Simulation summary

Formula & Space group & System & Theory & Remark & Result & experimental value \\
\hline
Sc4TaNbCo6 & I4/mmm & - & r²SCAN & - & magnetic moment 0.36 μB/atom & - \\
Fe4N3 & I4/mmm & no spin & rMS-RPBEl & - & density of states within about 0.4 eV of the Fermi level 1.469 states/eV per atom & - \\
CuTiZr & No. 129 & - & MS-PBEl & - & density of states within about 0.2 eV of the Fermi level 0.626 states/eV per atom & - \\
Au2MnSiS3Te & Cm & - & r²SCAN & - & magnetic moment 0.62 μB/atom & - \\
AuNb$_8$ & No. 139 & -1% isotropic strain within the (001) plane & r2SCAN+SOC & - & density of states within about 0.2 eV of the Fermi level 0.849 states/eV per atom & - \\
MoNiF$_6$ & No. 148 & uniaxial strain ε = +1.2% along [0001] & MACE-MPA-0 (machine-learned potential) & - & energy relative to the unstrained cell 0.396 meV/atom; uniaxial stress, positive in tension 0.757 GPa & - \\
FeLuNS & No. 123 & - & PBEsol+SOC & not the ground state & calculated band gap 0.00 eV & - \\
MgMn2NP & Cmcm & - & HSE & - & calculated band gap 0.00 eV & - \\
orthorhombic rhodium germanide & - & - & r2SCAN+rVV10 & - & volume 15.0 Å³/atom & volume = 15.01 Å³/atom (diffraction) \\
MgHF & No. 46 & - & HSE & - & volume 10.6 Å³/atom & - \\
Ni$_2$PtTiSi$_4$ & No. 6 & uniaxial strain ε = -1% along [001] & r²SCAN & - & lattice constant a 5.435 Å; lattice constant b 3.430 Å; lattice constant c 5.886 Å; density 7.155 g/cm³; mean distance to the nearest neighbour 2.344 Å; shortest distance from Si to its first shell of neighbours 2.276 Å & - \\
Ni$_3$Ru$_3$Mo$_4$ & No. 156 & - & optPBE-vdW & doubtful: it includes the strain energy of another functional's geometry & formation energy 0.20 eV/atom & - \\
WSSe & No. 187 & +1% isotropic strain within the (0001) plane & LDA & - & hole mass (harmonic mean over directions) 0.707 m_e & - \\
AlCu$_4$Mg$_3$ & No. 139 & - & HSE & - & density of states within about 0.2 eV of the Fermi level 0.200 states/eV per atom & - \\
Ru$_2$Mn$_2$Ti$_2$ZrHf & No. 115 & - & r²SCAN & doubtful & density of states within about 0.2 eV of the Fermi level 0.713 states/eV per atom; spin polarisation near the Fermi level -71.24 %; largest spin moment on one atom 1.835 μB & - \\
ordered Ga$_{0.5}$Al$_{0.5}$As & No. 115 & sheared by +5.4% between the [100] and [001] axes & GW (G₀W₀@PBE) & - & calculated smallest direct gap 1.563 eV & - \\
Ga$_2$CuPS$_2$ & No. 119 & uniaxial strain ε = +4.5% along [001] & revTPSS & - & volume 19.5 Å³/atom & - \\
yttrium disilicide & No. 141 & lattice parameters set to USi$_2$ values & PET-OMat-S (machine-learned potential) & - & lowest optical phonon at the zone centre (negative if imaginary) 120.9 cm⁻¹ & - \\
MnCoF6 & R-3 & - & HSE & - & electron effective mass 3.82 m_e & - \\
GaVF$_3$ & No. 221 & +1% isotropic strain within the (001) plane & r²SCAN & - & calculated band gap 0.36 eV & - \\
Pd$_{18}$W$_2$MgLi$_3$ & No. 107 & - & HSE & doubtful: it includes the strain energy of another functional's geometry & formation energy -0.31 eV/atom & - \\
GaCuV$_2$ & No. 40 & - & TASK & - & density of states within about 0.2 eV of the Fermi level 0.805 states/eV per atom & - \\
NiPdScCd & No. 216 & - & OFR2 & - & density of states within about 0.4 eV of the Fermi level 0.614 states/eV per atom & - \\
LaBaBS$_4$ & No. 12 & - & GGA-PBEsol & - & hole mass (harmonic mean over directions) 0.749 m_e & - \\
Sc$_3$As$_2$Bi & No. 194 & - & r²SCAN & - & formation energy -1.35 eV/atom & - \\
Ru2NiCuAl2 & P4mm & at 20 GPa & LDA (VWN) & - & density of states within about 0.4 eV of the Fermi level 0.781 states/eV per atom & - \\
Cs3AgGe4 & Pmmn & - & MACE-MPA-0 (machine-learned potential) & - & bulk modulus 16 GPa & - \\
Cd4MnSe4Te & I-4 & - & r²SCAN & - & electron effective mass 0.09 m_e & - \\
C2H18ZnN2O12S2 & P-1 & at 1 GPa & G0W0+BSE & - & binding energy of the lowest direct exciton 1.490 eV; refractive index at 589 nm with excitons 1.589 & - \\
CuCoRuTi & No. 47 & - & mBEEF & - & magnetic moment 0.40 μB/atom & - \\
PdAuAg2Sn6 & P2 & +1.6% uniaxial strain along [100] & HSE & - & calculated band gap 0.00 eV & - \\
NaCuSe & P63/mmc & - & vdW-DF3-opt2 & - & formation energy -0.60 eV/atom & - \\